DFT results

Within r2SCAN+rVV10, Ba3Zr2S7 (P42/mnm) is found to have a shear modulus μ of 24.3 GPa, a tensile modulus of 64.9 GPa, a transverse contraction ratio of 0.34, a mass per unit volume of 4.26 g/cm3, a bulk modulus B of 66.4 GPa and an A^U of 1.7. When it is measured, the Young's modulus is 69 GPa (nanoindentation of a single crystal).